In$_{7}$As$_{2}$P$_{5}$ in R3m, No. 160; PBEsol; calculated smallest direct gap: 0.160 eV
wurtzite BP in P6$_{3}$mc, No. 186; PET-OMat-S+D3(BJ) (machine-learned potential); volume: 11.4 Å³/atom; vs measured: BP (F-43m): volume = 11.77 Å³/atom (diffraction)
Hf3SnSe8 in P-3m1; rVV10; volume: 26.3 Å³/atom
BaNb2O6 in C2/m, -2.4% uniaxial strain along [001], other dimensions held; PBEsol; energy relative to the unstrained cell: 4.149 meV/atom; uniaxial stress, positive in tension: -3.744 GPa
MgScHf in I4mm; PBEsol; elastic Debye temperature: 299.6 K
SnSi$_{3}$CGe$_{3}$ in Pmm2, No. 25; r2SCAN (remark: doubtful); mean electron effective mass: 0.23 m_e
BaNiAs$_{2}$ in Cmcm, No. 63; r2SCAN; lowest optical phonon at the zone centre (negative if imaginary): 33.05 cm⁻¹
Ga4SnSb2S in I-42m; r2SCAN; density: 5.194 g/cm³; mean distance to the nearest neighbour: 2.539 Å; lattice constant a: 5.996 Å; lattice constant c: 11.97 Å; mean distance from the S site to its 4 nearest neighbours: 2.481 Å
Sc2AsO2 in I4/mmm; PBEsol; elastic constant C33: 165.9 GPa; elastic constant C44: 9.89 GPa; Poisson's ratio (Hill average): 0.350
Rb2AgAlCl6 in Fm-3m; PBEsol+D3(BJ); formation energy: -1.75 eV/atom
B2 PdIn, +2% biaxial strain in the (111) plane; HSE06; calculated band gap: 0.00 eV; vs measured: unstrained PdIn (B2, Pm-3m): band gap = 0 eV (a metal, no gap)
GaAl$_{2}$P$_{2}$Sb in I$\bar{4}$m2, No. 119, -2.4% uniaxial strain along [001]; rSCAN; energy relative to the unstrained cell: 3.416 meV/atom; uniaxial stress, positive in tension: -1.910 GPa
Al5Sb3Se3 in Pmm2; PET-MAD-S 1.6 (machine-learned potential); bulk modulus: 36 GPa
MgSc2SnO6 in R3; PBEsol; formation energy: -2.86 eV/atom
wurtzite BeS in P6$_{3}$mc, No. 186; PET-OMat-S (machine-learned potential); volume: 14.5 Å³/atom
Y$_{5}$In in P4/mmm, No. 123; SevenNet-0 (machine-learned potential); shear modulus (Hill average): 5.77 GPa; Young's modulus (Hill average): 16.59 GPa; elastic constant C11: 51.45 GPa; elastic constant C12: 43.80 GPa; elastic constant C13: 39.83 GPa; elastic constant C33: 47.83 GPa